We ran PBEsol on Ge2ZrNbO6 (Pmm2) and found that its E_f is -2.1 eV atom⁻¹.
We ran PBE on CrWN2 (Pmm2, no. 25) (remark: doubtful) and found that its density of states N(E) averaged over approximately EF ± 0.2 eV is 0.647 states/eV per atom and its Fermi-surface average of vF is 3.245 10⁵ m/s.
When TiWTaC3 (P3m1, no. 156) (-1.5% biaxial strain in the (0001) plane) is calculated with LDA (VWN), the density of states N(E) averaged over approximately EF ± 0.2 eV is 0.348 states/eV per atom.
When C14 TaCo2 (P63/mmc) is calculated with WC, the density of states N(E) averaged over approximately EF ± 0.4 eV is 1.397 states/eV per atom.
When zincblende CdTe (+3% biaxial strain in the (111) plane) is calculated with r2SCAN, the average volume per atom is 37 A^3/atom. In experiments on unstrained CdTe (F-43m), the volume is 34.01 Å³/atom (diffraction).
When Ca2SeTe (R-3m) (-2% biaxial strain in the (10-10) plane) is calculated with HSE06@PBE, the calculated energy gap is 2.4 eV.
When SnGe3Se4 (Pm) (-1.5% biaxial strain in the (001) plane) is calculated with rev-vdW-DF2, the length of lattice vector a is 4.350 angstrom, the b-axis lattice constant is 3.904 angstrom, the lattice constant c is 11.28 angstrom, the density ρ is 5.656 g/cm³, the average nearest-neighbor distance is 2.613 angstrom and the shortest bond length from Sn to its first coordination sphere is 2.784 angstrom.
We ran r2SCAN on Ni2FeMo (P4/mmm, no. 123) (remark: doubtful: it includes the strain energy of another functional's geometry) and found that its E_f is 0.0 eV atom⁻¹.
We ran PBEsol on Ba2RuTaO6 (P4/mmm) (+3.6% biaxial strain in the (001) plane) and found that its density of states N(E) averaged over approximately EF ± 0.2 eV is 0.310 states/eV per atom, its spin polarisation near the Fermi level is -41.09 %, its maximum site-projected spin moment is 0.912 Bohr magnetons, its strain energy per atom is 38.05 meV atom⁻¹ and its average in-plane stress (σxx + σyy)/2 (tensile > 0) is 12.15 GPa.
When GaAlAsSb (R3m) is calculated with PET-OMat-S (machine-learned potential), the average volume per atom is 27 A^3/atom.
When MgCoO2 (P3m1, no. 156) is calculated with LDA, the magnetization M is 0.7 μB/atom.
We ran PBE+U on Eu3Au14Bi (P3m1, no. 156) and found that its E_f is -0.4 eV atom⁻¹.
When SnGe3Te4 (Cm) (-0.5% biaxial strain in the (001) plane) is calculated with PET-OMat-S (machine-learned potential), the average volume per atom is 30 A^3/atom.
When KI (Fm-3m, no. 225) is calculated with r2SCAN, the polycrystalline shear modulus in the Voigt-Reuss-Hill approximation is 6.62 GPa, the polycrystalline Young's modulus (Hill) is 16.88 GPa, the elastic modulus C11 is 30.56 GPa, the elastic modulus C12 is 3.40 GPa and the elastic modulus C44 is 3.91 GPa. Experiment gives it a shear modulus of 5.96 GPa (NaCl structure, polycrystal, 298 K, Voigt-Reuss-Hill average of single-crystal constants, from single-crystal elastic constants), a Young's modulus of 15 GPa (polycrystal, 298 K), a C11 of 27.1 GPa (ultrasonic pulse technique), a C12 of 4.3 GPa (rocksalt) and a C44 of 3.7 GPa (295 K).
We ran PET-OMAD-S (machine-learned potential) on Ga3PBiSb (P3m1, no. 156) and found that its average volume per atom is 26 A^3/atom.
When YInN2 (R-3m, no. 166) is calculated with PBEsol, the calculated minimum direct band gap is 1.801 eV.
We ran PET-MAD-S 1.6 (machine-learned potential) on rock-salt PbTe (Fm-3m) (+0.5% uniaxial strain along [001]) and found that its average volume per atom is 35 A^3/atom. Experimentally, unstrained PbTe (Fm-3m) has a volume of 33.90 Å³/atom (diffraction).
We ran GFN1-xTB (tight binding) on SnGe (F-43m) and found that its average volume per atom is 28 A^3/atom.
We ran PBE on La2Ti2O7 (Cmc21, no. 36) (-2.25% biaxial strain in the (001) plane) and found that its average volume per atom is 13 A^3/atom. Experiment gives unstrained La2Ti2O7 (P21) a volume of 12.65 Å³/atom (diffraction).
We ran PBE on Ge5SiN8 (R-3m, no. 166) (+1% biaxial strain in the (10-10) plane) and found that its calculated minimum direct band gap is 2.007 eV.
When t-Te is calculated with PET-OMat-S (machine-learned potential) (remark: doubtful: it relaxed to a cell whose proportions differ from the given one's by over 8%), the average volume per atom is 35 A^3/atom. Experiment gives Te (P3121) a volume of 33.77 Å³/atom (diffraction).
We ran revPBE on CuNi2Sn (Fm-3m) and found that its average volume per atom is 14 A^3/atom. Measurements on it find a volume of 13.05 Å³/atom (diffraction).
When CuSe (P4/nmm, no. 129) (+2.4% biaxial strain in the (001) plane, other dimensions held) is calculated with PBE+SOC, the density of states N(E) averaged over approximately EF ± 0.2 eV is 0.738 states/eV per atom.
We ran PBEsol on Sc4Mn7Al (P-3m1, no. 164) (-3% uniaxial strain along [11-20]) and found that its density of states N(E) averaged over approximately EF ± 0.4 eV is 1.095 states/eV per atom, its strain energy per atom is 5.972 meV atom⁻¹ and its tension-positive uniaxial stress is -4.644 GPa.